Within PBEsol, c-BP (applied [001]–[110] shear of +3%) (remark: without LO-TO splitting) is found to have an ω_max(Γ) of 825 cm⁻¹. In the lab, unstrained BP (zinc blende, F-43m) shows a highest zone-centre phonon of 794 cm⁻¹ (300 K, Raman scattering).
ScZrGa4 (space group F-43m) was studied in PBEsol (remark: without LO-TO splitting), where its ω_max(Γ) equals 305 cm⁻¹.
Within EAM (force field), MoSi2-type Au2Al (space group I4/mmm) (+1% (110) biaxial strain) (remark: without LO-TO splitting) is found to have an ω_max(Γ) of 219 cm⁻¹.
Within HISS, Zn3Al (space group C2/m) (-1% biaxial strain in the (010) plane) (remark: without LO-TO splitting) is found to have an ω_max(Γ) of 293 cm⁻¹.
Within r2SCAN, GeSi5 (space group Imm2) (remark: without LO-TO splitting) is found to have an ω_max(Γ) of 509 cm⁻¹.
In5Ga2N5As2 (space group R3m) (under 3 GPa) was studied in SevenNet-0 (machine-learned potential) (remark: without LO-TO splitting), where its ω_max(Γ) equals 543 cm⁻¹.
Within PET-OMat-S (machine-learned potential), CsMg4P3 (space group P4/mmm) (remark: without LO-TO splitting) is found to have an ω_max(Γ) of 351 cm⁻¹.
Ti2Nb2SeS (space group Imma) (applied [010]–[001] shear of +1.12%) was studied in r²SCAN+D3(BJ) (remark: without LO-TO splitting), where its ω_max(Γ) equals 335 cm⁻¹.